crystal & space group & functional & calculated smallest direct gap [eV] & experimental value \\
\hline
ilmenite-type NaNbO3 & R-3 & BLYP & 4.149 & NaNbO3 (Pbcm): smallest direct gap = 4.45 eV (295 K, spectroscopic ellipsometry) \\